DFT results

AgBr4 (C2/m); r2SCAN+D3(BJ); unit cell dimension a 7.235 Å; unit-cell edge length b 14.01 Å; c lattice constant 6.686 Å; mass density 4.198 g/cm³; average nearest-neighbour interatomic distance 2.558 Å; angle β between the conventional lattice vectors a and c 93.36 °
C18H14O2Se2 (P-1); HSE06+D3; unit cell dimension a 3.948 Å; unit-cell edge length b 10.08 Å; c lattice constant 10.89 Å; mass density 1.765 g/cm³; average nearest-neighbour interatomic distance 1.172 Å; minimum first-shell distance around C 1.083 Å
monoclinic PtNiCo2Hf4 (Pm, monoclinic), 5 GPa; r²SCAN; unit cell dimension a 5.149 Å; unit-cell edge length b 4.090 Å; c lattice constant 6.396 Å; mass density 14.12 g/cm³; average nearest-neighbour interatomic distance 2.613 Å; minimum first-shell distance around Ni 2.635 Å
rhombohedral Zn2Hg3S5 (R3m, rhombohedral); HSE; unit cell dimension a 4.035 Å; c lattice constant 50.05 Å; mass density 6.303 g/cm³; average nearest-neighbour interatomic distance 2.445 Å
orthorhombic Sn2HfSiO8 (Pmmn, orthorhombic); r²SCAN; unit cell dimension a 6.543 Å; unit-cell edge length b 6.563 Å; c lattice constant 6.167 Å; mass density 7.173 g/cm³; average nearest-neighbour interatomic distance 1.905 Å
rhombohedral NbBi2LiO6 (R3, rhombohedral), R3 configuration, 67% heteroatomic pairs; GGA-PBEsol (remark: doubtful: a label or description may not fit the structure that was computed); unit cell dimension a 5.719 Å; c lattice constant 14.38 Å; mass density 7.509 g/cm³; average nearest-neighbour interatomic distance 2.073 Å
triclinic Ag4TeSe2 (P1, triclinic); GGA-PBEsol; unit cell dimension a 5.942 Å; unit-cell edge length b 6.651 Å; c lattice constant 8.784 Å; mass density 7.663 g/cm³; average nearest-neighbour interatomic distance 2.586 Å; minimum first-shell distance around Te 2.668 Å
trigonal Cd4S2SeTe (P3m1, trigonal), uniaxial strain ε = -2% along [0001]; GGA-PBEsol; unit cell dimension a 4.300 Å; c lattice constant 13.70 Å; mass density 5.451 g/cm³; average nearest-neighbour interatomic distance 2.572 Å; minimum first-shell distance around Cd 2.516 Å; longest Cd–X distance (X = first-shell neighbor) 2.792 Å
monoclinic MnAg2MgO4 (P2/m, monoclinic); HSE; unit cell dimension a 5.223 Å; unit-cell edge length b 2.969 Å; c lattice constant 6.391 Å; mass density 6.283 g/cm³; average nearest-neighbour interatomic distance 1.965 Å; angle β between the conventional lattice vectors a and c 106.8 °
cubic Co2ZrMg (Fm-3m, cubic); r²SCAN; unit cell dimension a 6.122 Å; mass density 6.755 g/cm³; average nearest-neighbour interatomic distance 2.651 Å
rhombohedral dichromium triselenide (R-3, rhombohedral), under biaxial strain of -1% in the (0001) plane; GGA-PBEsol; unit cell dimension a 6.176 Å; c lattice constant 17.34 Å; mass density 5.928 g/cm³; average nearest-neighbour interatomic distance 2.474 Å; minimum first-shell distance around Se 2.469 Å; longest Se–X distance (X = first-shell neighbor) 2.544 Å; vs observed: unstrained Cr2Se3 (M (monoclinic, I2/m), C2/m): density 5.8 g/cm³; unstrained Cr2Se3 (R-3): a = 6.25, c = 17.28 Å (diffraction)
In3AlNAs3 (P3m1), -1.2% biaxial strain in the (0001) plane; r²SCAN; unit cell dimension a 3.994 Å; c lattice constant 13.44 Å; mass density 5.459 g/cm³; average nearest-neighbour interatomic distance 2.393 Å; longest In–X distance (X = first-shell neighbor) 2.659 Å; perpendicular strain ε⊥ along the (0001) normal 0.808 %
monoclinic Ag2AuTe2 (C2/m, monoclinic), under biaxial strain of +1.2% in the (010) plane; GGA-PBEsol; unit cell dimension a 11.81 Å; unit-cell edge length b 4.932 Å; c lattice constant 9.298 Å; mass density 9.409 g/cm³; average nearest-neighbour interatomic distance 2.754 Å; minimum first-shell distance around Au 2.717 Å
monoclinic Ca2Si3O8 (C2/m, monoclinic); HSE; unit cell dimension a 11.01 Å; unit-cell edge length b 5.580 Å; c lattice constant 4.667 Å; mass density 3.597 g/cm³; average nearest-neighbour interatomic distance 1.834 Å; angle β between the conventional lattice vectors a and c 109.6 °
monoclinic C2H4N4 (P21/c, monoclinic), 1 GPa; r2SCAN+D3(BJ); unit cell dimension a 3.535 Å; unit-cell edge length b 11.91 Å; c lattice constant 9.154 Å; mass density 1.449 g/cm³; average nearest-neighbour interatomic distance 1.111 Å; minimum first-shell distance around H 1.026 Å; vs observed: C2H4N4 (P21/c): a = 3.787, b = 12.409, c = 9.118 Å (single crystal, 200 K, single-crystal X-ray diffraction, on the paper's own axes)
B2SbAs (Cm), Cm order with 44% unlike pairs; HSE; unit cell dimension a 13.15 Å; unit-cell edge length b 3.522 Å; c lattice constant 8.446 Å; mass density 5.785 g/cm³; average nearest-neighbour interatomic distance 2.117 Å; angle β between the conventional lattice vectors a and c 106.0 °
trigonal Al5InP3Sb3 (P3m1, trigonal), under biaxial strain of -0.8% in the (0001) plane; r²SCAN; unit cell dimension a 4.116 Å; c lattice constant 20.66 Å; mass density 3.877 g/cm³; average nearest-neighbour interatomic distance 2.480 Å; minimum first-shell distance around In 2.547 Å; longest In–X distance (X = first-shell neighbor) 2.702 Å
MgZn5Se2Te4 (P3m1); HSE; unit cell dimension a 4.265 Å; c lattice constant 21.11 Å; mass density 5.091 g/cm³; average nearest-neighbour interatomic distance 2.583 Å; minimum first-shell distance around Te 2.633 Å; longest Te–X distance (X = first-shell neighbor) 2.794 Å
monoclinic MnAgNaTe2 (Cm, monoclinic), 0.5 GPa; r²SCAN; unit cell dimension a 7.838 Å; unit-cell edge length b 4.533 Å; c lattice constant 7.629 Å; mass density 5.403 g/cm³; average nearest-neighbour interatomic distance 2.845 Å; minimum first-shell distance around Mn 2.732 Å
MoSn2S4Se2 (C2/m), +2% biaxial strain in the (001) plane; r2SCAN+rVV10; unit cell dimension a 19.87 Å; unit-cell edge length b 3.667 Å; c lattice constant 5.759 Å; mass density 4.904 g/cm³; average nearest-neighbour interatomic distance 2.548 Å; minimum first-shell distance around Se 2.614 Å
monoclinic SnSi3O8 (C2, monoclinic), under biaxial strain of +4.5% in the (001) plane; GGA-PBEsol; unit cell dimension a 7.544 Å; mass density 2.695 g/cm³; average nearest-neighbour interatomic distance 1.652 Å; minimum first-shell distance around O 1.620 Å; longest O–X distance (X = first-shell neighbor) 1.636 Å
triclinic CuClI (P-1, triclinic), uniaxial strain ε = +1.5% along [100]; r2SCAN+D3(BJ); unit cell dimension a 4.160 Å; unit-cell edge length b 6.430 Å; c lattice constant 6.697 Å; mass density 4.820 g/cm³; average nearest-neighbour interatomic distance 2.371 Å; minimum first-shell distance around Cl 2.281 Å
Nb3W3Mo2 (Cmm2), +3% uniaxial strain along [100]; r²SCAN; unit cell dimension a 3.295 Å; unit-cell edge length b 4.499 Å; c lattice constant 18.06 Å; mass density 12.68 g/cm³; average nearest-neighbour interatomic distance 2.762 Å; minimum first-shell distance around Nb 2.788 Å
orthorhombic dilead silicate (Pb2SiO4) (Pnma, orthorhombic); r²SCAN; unit cell dimension a 7.455 Å; unit-cell edge length b 5.522 Å; c lattice constant 10.47 Å; mass density 7.807 g/cm³; average nearest-neighbour interatomic distance 1.823 Å; vs observed: Pb2SiO4 (phase not stated): density 7.6 g/cm³
zircon-type lutetium vanadate, uniaxial strain ε = +1% along [110]; r²SCAN; unit cell dimension a 7.044 Å; c lattice constant 6.225 Å; mass density 6.235 g/cm³; average nearest-neighbour interatomic distance 1.801 Å; minimum first-shell distance around V 1.711 Å; longest V–X distance (X = first-shell neighbor) 1.711 Å; vs observed: LuVO4 (zircon-type, I41/amd): density 6.266 g/cm³ (single crystal, 296 K, X-ray density, single-crystal X-ray diffraction); unstrained LuVO4 (zircon type, I41/amd): a = 7.024, c = 6.232 Å
C2H10N2O5 (P21212), +0.8% biaxial strain in the (100) plane; HSE06+D3; unit cell dimension a 7.861 Å; unit-cell edge length b 10.34 Å; c lattice constant 3.725 Å; mass density 1.559 g/cm³; average nearest-neighbour interatomic distance 1.096 Å; minimum first-shell distance around H 0.984 Å; vs observed: C2H10N2O5 (P21212): a = 8.025, b = 10.3, c = 3.799 Å (diffraction, on the paper's own axes)
NiAg2CuO4 (P2/m), +0.5% biaxial strain in the (001) plane; r²SCAN; unit cell dimension a 5.085 Å; unit-cell edge length b 2.977 Å; c lattice constant 6.395 Å; mass density 7.203 g/cm³; average nearest-neighbour interatomic distance 1.968 Å; minimum first-shell distance around Ag 2.066 Å
orthorhombic PbNb5 (Cmmm, orthorhombic), under biaxial strain of -0.5% in the (010) plane; r²SCAN; unit cell dimension a 4.654 Å; unit-cell edge length b 13.91 Å; c lattice constant 3.480 Å; mass density 9.903 g/cm³; average nearest-neighbour interatomic distance 2.847 Å; minimum first-shell distance around Pb 2.906 Å
G-phase Al12Mn, 5 GPa; r²SCAN; unit cell dimension a 7.295 Å; mass density 3.240 g/cm³; average nearest-neighbour interatomic distance 2.607 Å; minimum first-shell distance around Al 2.607 Å; longest Al–X distance (X = first-shell neighbor) 2.828 Å; relative volume change -4.447 %; vs observed: Al12Mn (1/0 cubic approximant, Im-3) at ambient pressure: a = 7.5 Å
PbAs2O6 (P-31m), at 7.5 GPa; GGA-PBEsol; unit cell dimension a 4.873 Å; c lattice constant 5.287 Å; mass density 6.919 g/cm³; average nearest-neighbour interatomic distance 1.910 Å; mean distance d_avg of the 6 nearest atoms from the As site 1.840 Å; vs observed: PbAs2O6 (P-31m) at ambient pressure: density 6.42 g/cm³ (288 K, specific gravity 15/15 C, crystalline salt); PbAs2O6 (PbSb2O6 type, P-31m) at ambient pressure: a = 4.87, c = 5.49 Å
trigonal Pt3SSe2Te3 (P3m1, trigonal); r2SCAN+rVV10; unit cell dimension a 3.869 Å; c lattice constant 15.79 Å; mass density 9.392 g/cm³; average nearest-neighbour interatomic distance 2.582 Å
trigonal TaHfS2Te2 (P3m1, trigonal); r2SCAN+rVV10; unit cell dimension a 3.656 Å; c lattice constant 12.82 Å; mass density 7.598 g/cm³; average nearest-neighbour interatomic distance 2.617 Å